Calculated properties

With GFN1-xTB (tight binding), we obtain for SnSi3 (P-4m2) (+1.5% biaxial strain in the (001) plane) an energy relative to the unstrained cell of 3.152 meV/atom and a mean in-plane stress, positive in tension of 1.375 GPa.
Calculations on Pb2NbZrO6 (P4/mmm) with CHGNet 0.3.0 (machine-learned potential) yield a volume of 14.4 Å³/atom.
With PET-OMat-S+D3(BJ) (machine-learned potential), we obtain for MoWS2Te2 (P-6m2) a shear modulus (Hill average) of 38.90 GPa, a Young's modulus (Hill average) of 95.89 GPa, an elastic constant C11 of 176.5 GPa, an elastic constant C12 of 48.22 GPa, an elastic constant C13 of 16.82 GPa and an elastic constant C33 of 76.62 GPa.
With PBEsol, we obtain for 2H-SnS2 (P-3m1) a computed smallest direct gap of 1.608 eV. As measured, it has a smallest direct gap of 2.88 eV (CdI2 type (C6), direct transition, optical absorption).
Calculations on Bi2PbSnO6 (Pmm2) with PBE yield a volume of 18.0 Å³/atom.
Calculations on fcc Sc with AM05 yield a density of states within about 0.2 eV of the Fermi level of 1.861 states/eV per atom, a shear modulus (Hill average) of 24.47 GPa, a Young's modulus (Hill average) of 63.99 GPa, an elastic constant C11 of 72.72 GPa, an elastic constant C12 of 46.69 GPa and an elastic constant C44 of 37.30 GPa. Measurements on Sc (P63/mmc) find a shear modulus of 29.1 GPa (CRC handbook value) and a Young's modulus of 75.2 GPa (298 K).
Calculations on AgIn2Au3 (C2/m) (at 4 GPa) with PET-OMAD-S (machine-learned potential) yield a volume of 18.0 Å³/atom.
With rVV10, we obtain for Mo2TiNbTe8 (Pmm2) a density of 6.874 g/cm³, a mean distance to the nearest neighbour of 2.782 Å, a lattice constant a of 3.669 Å, a lattice constant b of 13.93 Å, a lattice constant c of 6.399 Å and a mean distance from the Nb site to its 6 nearest neighbours of 2.827 Å.
Calculations on NiCo2FeB2 (Fmm2) with PET-OMat-S (machine-learned potential) yield a volume of 8.8 Å³/atom.
With PBEsol, we obtain for KCsTe (F-43m) (remark: doubtful) a hole mass (harmonic mean over directions) of 1.952 m_e.
Calculations on B2 RbCl with PBE yield a mean electronic relative permittivity of 2.698. As measured, RbCl (Fm-3m) has an electronic permittivity of 2.19.
Calculations on Ni3RuSi8 (Cmmm) with RPBE yield a density of states within about 0.4 eV of the Fermi level of 0.264 states/eV per atom.
With PBEsol, we obtain for an ultrathin sheet of Hf3S4Se2 (biaxial strain ε_∥ = +1.5%) (remark: doubtful) a mean electron mass of 0.44 m_e.
Calculations on BiGa (R-3m) with PBE yield a volume of 27.9 Å³/atom.
With B3LYP, we obtain for TiHfSi2C4 (P3m1) (biaxially strained by +1.5% in the (0001) plane) a computed band gap of 2.38 eV.
With PBE, we obtain for Ge3SiO8 (Imm2) an energy relative to the Cmmm order of 2.754 meV/atom.
With PBE, we obtain for ScAl3O6 (Cm) (+1% biaxial strain in the (100) plane, other dimensions held) a hole mass (harmonic mean over directions) of 2.829 m_e, an energy relative to the unstrained cell of 2.093 meV/atom and a mean in-plane stress, positive in tension of 3.694 GPa.
With PBEsol, we obtain for an ultrathin sheet of BiSbSe3 (biaxial strain ε_∥ = +1.2%) an electron affinity of 5.20 eV.
Calculations on Ba3B2As4 (P212121) (at 6 GPa) with PBEsol yield a computed band gap of 0.47 eV.
Calculations on an ultrathin sheet of ZrHf2Se6 (biaxial strain ε_∥ = -1.5%) with PBE yield an electron affinity of 5.08 eV.
Calculations on Sn2Zr2S5Se3 (Pm) with LDA yield a volume of 22.6 Å³/atom.
Calculations on SnTiBa2O6 (P4/mmm) (biaxially strained by -1.5% in the (001) plane) with HSE06 yield a computed smallest direct gap of 3.568 eV.
With PBEsol, we obtain for AgScRb2Cl6 (P4/mmm) a lattice constant a of 7.356 Å, a lattice constant c of 5.024 Å, a density of 3.277 g/cm³, a mean distance to the nearest neighbour of 2.696 Å, a shortest distance from Rb to its first shell of neighbours of 3.620 Å and a longest distance from Rb to its first shell of neighbours of 3.678 Å.
Calculations on TiWO4 (Cmmm) (+2.4% [010] uniaxial strain, lateral dimensions fixed) with PBE yield a density of states within about 0.2 eV of the Fermi level of 0.642 states/eV per atom, an energy relative to the unstrained cell of 8.038 meV/atom and a uniaxial stress, positive in tension of 9.201 GPa.
Calculations on Ba2TiTaO6 (Fm-3m) with PBE yield a computed band gap of 0.00 eV.
With SevenNet-l3i5 (machine-learned potential), we obtain for Au2BiScO4 (P-3m1) (-1.5% biaxial strain in the (0001) plane) a volume of 16.1 Å³/atom.
With PBEsol, we obtain for an ultrathin sheet of MgI2 (in-plane uniaxial ε = +1.6%, ⊥ shortest lattice translation) a mean distance to the nearest neighbour of 2.907 Å, a height between the outermost atoms of 3.319 Å, a shortest distance from I to its first shell of neighbours of 2.907 Å, a longest distance from I to its first shell of neighbours of 2.932 Å and a transverse strain in the plane of -0.395 %.
With HSE06@PBE, we obtain for In2GeSiO7 (Cm) a computed smallest direct gap of 4.341 eV.
Calculations on HfZr4O10 (I4/m) (-1.5% biaxial strain in the (001) plane) with HSE06@PBE yield a computed smallest direct gap of 5.725 eV.
Calculations on MnWB2 (Amm2) with r²SCAN+rVV10 (remark: doubtful: it includes the strain energy of another functional's geometry) yield an energy of formation of -0.44 eV/atom.
With PBE+D3(BJ), we obtain for Hg2TeO3 (Pma2) (at 1 GPa) a volume of 18.8 Å³/atom. When Hg2TeO3 (Pma2) at ambient pressure is measured, the volume is 19.69 Å³/atom (diffraction).
Calculations on MgMn2Te3 (P-3m1) with RPBE yield a net moment of 0.00 μB/atom.